We ran r2SCAN on CuBiOTe (space group P4/nmm) (-0.75% uniaxial strain along [100]) and found that its energy relative to the unstrained cell is 0.354 meV/atom and its uniaxial stress, positive in tension is -0.799 GPa. We ran r2SCAN+D3(BJ) on Cd3AsBr3 (space group Pm) (remark: doubtful: it includes the strain energy of another functional's geometry) and found that its energy of formation is -0.8 eV per atom. When ZrMoSe4 (space group C2/m) is calculated with r2SCAN+rVV10, the lowest optical phonon at the zone centre (negative if imaginary) is 76.02 cm⁻¹. When ordered Sn0.5Si0.5O2 (space group I-4) is calculated with PBEsol, the volume is 18 Å³ per atom. When NiPd5 (space group Cmmm) is calculated with HSE06, the net moment is 0.5 μB per atom. We ran r2SCAN on MgTi2Zr (space group P4mm) and found that its resistivity from phonons at 300 K (in the basal plane) is 59.90 μΩ cm, its resistivity from phonons at 300 K (along c) is 75.90 μΩ cm, its electron-phonon coupling constant λ is 0.501 and its electrons' mean free path at 300 K is 4.763 nm. We ran HSE06+D3 on CaN2Cl2 (space group C2/m) (remark: doubtful: two programs disagree under rVV10) and found that its lattice constant c is 9.178 Å, its shortest distance from N to its first shell of neighbours is 1.102 Å and its longest distance from N to its first shell of neighbours is 1.102 Å. When Zr3IrZnNiAl3 (space group P-6) is calculated with PBEsol (remark: without LO-TO splitting), the top optical phonon is 349 cm⁻¹. When RbCd2BO3Cl2 (space group R32) is calculated with PBEsol, the static permittivity is 6. When Pt3Al (space group P-6m2) (on the lattice of Au3Al) is calculated with WC, the density of states within about 0.2 eV of the Fermi level is 0.582 states/eV per atom. When Li6SbO5I (space group F-43m) is calculated with PBEsol (remark: doubtful), the hole mass (harmonic mean over directions) is 2.354 m_e. When SnSiS4 (space group I-4) is calculated with PET-OMAD-S (machine-learned potential), the shear modulus (Hill average) is 11.92 GPa, the Young's modulus (Hill average) is 29.49 GPa, the elastic constant C11 is 34.70 GPa, the elastic constant C12 is 0.46 GPa, the elastic constant C13 is 19.06 GPa and the elastic constant C33 is 32.86 GPa. We ran PBEsol on Ca2In4Si3Ge (space group Cm) and found that its density of states within about 0.4 eV of the Fermi level is 0.178 states/eV per atom, its shear modulus (Hill average) is 28.45 GPa, its Young's modulus (Hill average) is 72.28 GPa, its highest zone-centre vibration of the computed cell is 296.7 cm⁻¹, its energy of mixing from CaIn2Ge2 and CaIn2Si2 in the P-3m1 structure is 0.378 meV/atom and its Poisson's ratio (Hill average) is 0.270. When BeSnPAs (space group I2_12_12_1) is calculated with MGGAC, the calculated smallest direct gap is 1.611 eV. We ran r2SCAN+D3(BJ) on CaN2 (space group I4/mmm) (on the lattice of SrN2) and found that its resistivity times mean free path, ρλ (in the basal plane) is 15.90 10⁻¹⁶ Ω m² and its resistivity times mean free path, ρλ (along c) is 7.616 10⁻¹⁶ Ω m². We ran r2SCAN on NbCr2C2 (space group R-3m) (+1.5% uniaxial strain along [1-100]) (remark: doubtful: the cell may not be fully relaxed) and found that its uniaxial stress, positive in tension is 5.328 GPa. When TiV2MoO6 (space group R3) (+2.4% biaxial strain in the (11-20) plane, other dimensions held) is calculated with PBEsol (remark: doubtful; without LO-TO splitting), the top optical phonon is 572 cm⁻¹. When Mg2Zn2CdS5 (space group Cm) is calculated with r2SCAN, the static permittivity is 8. We ran PBEsol on W2Al2SO7 (space group Imm2) and found that its highest zone-centre vibration of the computed cell is 805.8 cm⁻¹. When Ca3Ag (space group P-6m2) is calculated with HSE06, the bulk modulus is 20 GPa. We ran optB88-vdW on ordered MgAuAl0.5Ga0.5 (space group P-4m2) and found that its volume is 20 Å³ per atom. We ran r2SCAN on HgPb3Se3Te (space group R3m) (at 8 GPa) and found that its volume is 25 Å³ per atom. We ran LDA on hexagonal Li3P (space group P6_3/mmc) and found that its volume is 14 Å³ per atom. Experimentally, Li3P (P63/mmc) has a volume of 14.63 Å³/atom (167 K, diffraction). When LaFI2 (space group P6_3/mmc) is calculated with HSE06+BSE (remark: doubtful), the binding energy of the lowest direct exciton is 0.687 eV, the energy of the lowest bright exciton is 3.088 eV and the refractive index at 589 nm with excitons is 2.224. We ran r2SCAN on Ca3AsIBr2 (space group P4/mmm) and found that its density is 3.648 g/cm³, its mean distance to the nearest neighbour is 2.959 Å, its lattice constant a is 6.103 Å, its lattice constant c is 5.888 Å and its mean distance from the I site to its 4 nearest neighbours is 3.052 Å. We ran HSE06 on LaRu2GeP (space group I4mm) (+2% biaxial strain in the (001) plane) and found that its lowest optical phonon at the zone centre (negative if imaginary) is 112.8 cm⁻¹. When MnTe (space group F-43m) is calculated with SCAN, the net moment is 2.5 μB per atom. We ran PBEsol on Ta3Nb3As3Sb2P (space group C2) (-2.25% biaxial strain in the (001) plane) and found that its lowest optical phonon at the zone centre (negative if imaginary) is 84.38 cm⁻¹. We ran PBEsol on MgAg2SiS4 (space group I-42m) (on the lattice of MgAg2GeS4) and found that its lowest optical phonon at the zone centre (negative if imaginary) is 54.24 cm⁻¹, its mean electronic relative permittivity is 6.109 and its long-wavelength refractive index (mean over directions) is 2.472. When CsNa2Bi (space group Pmmn) (at 3 GPa) is calculated with r2SCAN+SOC, the calculated smallest direct gap is 0.478 eV. We ran SevenNet-l3i5+D3(BJ) (machine-learned potential) on YGaCO (space group R-3m) and found that its energy of formation is -1.4 eV per atom. When NbVO5 (space group Ama2) (+3.6% biaxial strain in the (001) plane, other dimensions held) is calculated with PBEsol, the energy relative to the unstrained cell is 23.73 meV/atom and the mean in-plane stress, positive in tension is 5.045 GPa.